Computed values

Within MACE-MPA-0 (machine-learned potential), BaPbGe2O6 [P4/mmm, no. 123] (remark: without LO-TO splitting) is found to have an ω_max(Γ) of 530 cm^-1.
Within WC, In2ClBr [R-3m, no. 166] (remark: without LO-TO splitting) is found to have an ω_max(Γ) of 124 cm^-1.
TiSnS3Se [P3m1, no. 156] was studied in PET-OMat-S+D3(BJ) (machine-learned potential) (remark: without LO-TO splitting), where its ω_max(Γ) equals 366 cm^-1.
rock-salt silver chloride [Fm-3m, no. 225] was studied in DFT (LDA) (remark: without LO-TO splitting), where its ω_max(Γ) equals 130 cm^-1. Experimentally, it has a highest zone-centre phonon of 119 cm⁻¹ (25 K, far-infrared reflection).
spinel cadmium gallate was studied in DFT-PBE (remark: without LO-TO splitting), where its ω_max(Γ) equals 669 cm^-1.
Within GFN1-xTB (tight binding), CuPt-ordered GaAlAs2 (+1.5% uniaxial strain along [0001], other dimensions held) (remark: without LO-TO splitting) is found to have an ω_max(Γ) of 314 cm^-1.
Within DFT-PBE, ScGaAl2O6 [P-3m1] (on the lattice of ScInAl2O6) (remark: without LO-TO splitting) is found to have an ω_max(Γ) of 693 cm^-1.
Within PET-MAD-S 1.6 (machine-learned potential), In5P2As3 [Imm2, no. 44] (remark: without LO-TO splitting) is found to have an ω_max(Γ) of 315 cm^-1.